{"compound": "Mg4ZrN4", "space_group": "P-43m", "method": "PBE", "remark": "without LO-TO splitting", "highest zone-center phonon [cm⁻¹]": 645}
{"compound": "zirconium titanium molybdenum nitride (ZrTiMoN3)", "space_group": "P3m1, #156", "method": "MACE-MPA-0 (machine-learned potential)", "formation energy [eV per atom]": -1.22}
{"compound": "L10 CoPt", "space_group": "P4/mmm", "method": "AM05", "volume [Å³ per atom]": 12.8, "lab value": "volume = 13.34 Å³/atom (diffraction)"}
{"compound": "intermetallic RuPt2Ni", "space_group": "P4/mmm, #123", "system": "-3.6% [110] uniaxial strain, lateral dimensions fixed", "method": "PET-OMAD-S (machine-learned potential)", "energy relative to the unstrained cell [meV/atom]": 30.65, "uniaxial stress, positive in tension [GPa]": -21.89}